First-principles data

Crystal	Space group	System	Method	Remark	Result	experimental value
4H diamond (C)	P63/mmc	+0.8% uniaxial strain along [0001]	B3PW91	-	theoretical lowest direct bandgap 7.133 eV	unstrained C (diamond, Fd-3m): smallest direct gap 7.4 eV (300 K)
Ni6TaGeSi	P-6, #174	using the Pt6TaGeSi cell parameters	PW91	-	near-Fermi-level density of states (DOS, window half-width ≈ 0.2 eV) 0.554 states/eV per atom	-
VN	I4/mmm, #139	-	PET-OMat-S (machine-learned potential)	-	volume per atom 9 Å³/atom	VN (Fm-3m): volume 8.77 Å³/atom (diffraction)
CsI	Pm-3m, #221	using the TlI cell parameters	HSE06@PBE	-	theoretical lowest direct bandgap 4.701 eV	CsI (B2 (CsCl type), Pm-3m): band gap 6.4 eV (at zero pressure)
Fe7Co	Im-3m	+2.4% biaxial strain in the (001) plane, other dimensions held	PET-OMat-S (machine-learned potential)	-	strain energy per atom 14.19 meV atom⁻¹; avg. in-plane stress (+ = tension) 7.976 GPa	-
Ag3Cu2NiIn2	Amm2, #38	-	PET-OMat-S (machine-learned potential)	-	volume per atom 16 Å³/atom	-
ScGaAl2N4	Pm, #6	-	GGA-PBE	doubtful	hole eff. mass (directional harmonic avg.) 1.562 m0	-
SnSiC2	P63mc, #186	-1.5% strain along [0001], no Poisson relaxation	GGA-PBE	-	strain energy per atom 3.801 meV atom⁻¹; stress along the uniaxial loading direction (positive for tension) -6.165 GPa	-